Computed values

crystal & symmetry & system & functional & remark & highest-frequency Γ mode without LO–TO splitting [cm-1] & measured \\
\hline
hexagonal GeSb4Te7 & P-3m1 & - & r2SCAN+rVV10 & without LO-TO splitting & 175 & - \\
trigonal AgCu$_3$Al$_2$ & P3m1 & - & DFT (PBEsol) & without LO-TO splitting & 312 & - \\
SrRu2O6 & P-31m & +1.6% biaxial strain in the (10-10) plane, other dimensions held & r2SCAN meta-GGA & without LO-TO splitting & 660 & unstrained SrRu2O6 (layered hexagonal, Ru honeycomb, P-31m): highest zone-centre phonon 632.5 cm⁻¹ (powder, 300 K, polarized Raman) \\
Ca4ZnO5 & I4 & +5.4% shear strain between [001] and [110] & DFT (PBEsol) & without LO-TO splitting & 440 & - \\
tetragonal silicon diselenide & I$\bar{4}$2d & - & PET-OMAD-S (machine-learned potential) & without LO-TO splitting & 441 & SiSe2 (bulk chain structure of edge-sharing tetrahedra, Ibam): highest zone-centre phonon 515 cm⁻¹ (Raman) \\
InSiTe3 & P-31m & +1.6% biaxial strain in the (0001) plane & r2SCAN+D3(BJ) & without LO-TO splitting & 488 & - \\
monoclinic ordered In$_2$S$_{0.5}$Se$_{0.5}$ & C2/m & -1% biaxial strain in the (001) plane & PET-OMAD-S (machine-learned potential) & without LO-TO splitting & 172 & - \\
tetragonal Mg$_4$O$_3$S & I$\bar{4}$2m & at 12 GPa & r2SCAN meta-GGA & without LO-TO splitting & 613 & - \\
rhombohedral ordered Sc$_{0.5}$Al$_{0.5}$N & R$\bar{3}$m & at 10 GPa & PET-OMAD-S (machine-learned potential) & without LO-TO splitting & 689 & - \\
Ga2NAs & P-4m2 & - & r2SCAN meta-GGA & without LO-TO splitting & 519 & - \\
rhombohedral ordered CaGa$_{0.5}$Al$_{0.5}$ & R3m & - & rVV10 & doubtful: differences from other cells or methods may come from unequal k-meshes, smearings or other settings; without LO-TO splitting & 318 & - \\
orthorhombic Hg$_3$S$_2$Se & Immm & on the lattice of Cd3S2Se & r2SCAN meta-GGA & without LO-TO splitting & 226 & - \\
tetragonal RhNi$_2$Zn$_3$ & P4/mmm & - & DFT (PBEsol) & without LO-TO splitting & 246 & - \\
tetragonal ScW$_2$Al$_4$ & I4/mmm & - & SevenNet-0 (machine-learned potential) & without LO-TO splitting & 344 & - \\
tetragonal RbKO & P4$_2$/mmc & - & PET-OMAD-S+D3(BJ) (machine-learned potential) & without LO-TO splitting & 290 & - \\
tetragonal ScNb$_2$Al$_4$ & I4/mmm & - & HSE06 hybrid DFT & without LO-TO splitting & 416 & - \\